Computed values

the TiW₇(312) surface [P4/mmm] was studied in r2SCAN, where its vacuum work function equals 4.18 eV.
Ba₂YGaTe₅ [Cmc2₁] was studied in r2SCAN, where its (∂Eg/∂T)_V at T ≈ 300 K (fixed cell, r²SCAN phonons) equals -0.445 meV/K.
Within r²SCAN+U, iron orthovanadate [C2/m] is found to have an incompressibility of 148 GPa. In the lab, FeVO4 (P2/c) shows a bulk modulus of 174 GPa (high-pressure powder XRD).
YNiAg [Pmma] was studied in r2SCAN, where its total magnetic moment per atom equals 0.00 μB/atom.